PtGe3O8 in Pnn2 by r2SCAN => calculated least direct gap 2.47 eV
In(SeO4)(OH) in P-1 by HSE06+D3 => calculated least direct gap 4.86 eV, calculated band gap with spin-orbit coupling 4.86 eV, density 4.37 g/cm³, energy above competing phases -15 meV/atom
MgZnO2 in P3m1 by HSE06 => calculated least direct gap 3.53 eV, density 4.26 g/cm³, energy above competing phases 42 meV/atom [lab value: MgZnO2 (alloy, P63mc): band gap 4.5 eV (film)]
LiCdGaS3 in Cc by HSE06 => calculated least direct gap 3.50 eV
Sr3Sn2Se5 in C2/m by HSE06 => calculated least direct gap 2.14 eV, calculated band gap with spin-orbit coupling 2.00 eV
MoO3 in Pnma by HSE06 => calculated least direct gap 4.47 eV, density 4.09 g/cm³, energy above competing phases 25 meV/atom [lab value: density 4.69 g/cm³ (orthorhombic); MoO3 (orthorhombic alpha-MoO3, Pnma): smallest direct gap 3.2 eV (nanostructure, diffuse reflectance spectroscopy)]
tristrontium silicate in Pa-3 by PBEsol => calculated least direct gap 4.36 eV
titanium dioxide in I4/mmm by HSE06 => calculated least direct gap 4.69 eV, density 2.55 g/cm³, energy above competing phases 32 meV/atom [lab value: TiO2 (anatase, I41/amd): smallest direct gap 3.5 eV; TiO2 (rutile, P42/mnm): density 4.2 g/cm³]
InGaAs2 in Pca2_1 by r²SCAN+rVV10 => calculated least direct gap 0.54 eV [lab value: Ga0.5In0.5As (alloy, F-43m): band gap 0.72 eV (polycrystal, 300 K, direct, n = 5e16 to 2.5e18 cm-3, photoconductivity)]
AgTeO3 in P2_1/c by HSE06 => calculated least direct gap 3.19 eV
AlNbN2 in P6_3/mmc by r²SCANh => calculated least direct gap 1.98 eV, calculated band gap with spin-orbit coupling 1.53 eV, density 6.55 g/cm³, energy above competing phases 81 meV/atom
Cu4Mo5O17 in P-1 by HSE06 => calculated least direct gap 1.70 eV, calculated band gap with spin-orbit coupling 1.66 eV
KPaO3 in Pm-3m by HSE06 => calculated least direct gap 5.36 eV
Li3ZnGa2AlS7 in P1 by HSE06 => calculated least direct gap 3.91 eV
HgOS in P2_1 by r²SCAN+rVV10 => calculated least direct gap 1.31 eV
delta′-strontium metasilicate by HSE06 => calculated least direct gap 6.53 eV, calculated band gap with spin-orbit coupling 6.51 eV
Li2MgZr2N4 in R-3m by HSE06 => calculated least direct gap 3.25 eV, calculated band gap with spin-orbit coupling 2.38 eV
Gd2Sn2O7 in Fd-3m by HSE06 => calculated least direct gap 4.53 eV [lab value: band gap 4.9 eV (experimental value quoted from Pei et al.)]
Be3MoN4 in Pmn2_1 by r²SCANh => calculated least direct gap 3.72 eV, calculated band gap with spin-orbit coupling 3.53 eV, density 4.23 g/cm³, energy above competing phases 67 meV/atom
Hf4Se7S in P3m1 by HSE06 => calculated least direct gap 1.35 eV, calculated band gap with spin-orbit coupling 1.00 eV
β-krypton difluoride by HSE06 => calculated least direct gap 5.04 eV
Nd4PoTe5 in Pmc21 by HSE06 (remark: 4f levels left out) => calculated least direct gap 0.36 eV
Ag2Mo4S9 in P2_1 by HSE06+D3 => calculated least direct gap 1.69 eV, density 5.49 g/cm³, energy above competing phases 51 meV/atom
thallium gallium telluride in C2/c by HSE06 => calculated least direct gap 1.41 eV, density 6.12 g/cm³, energy above competing phases 12 meV/atom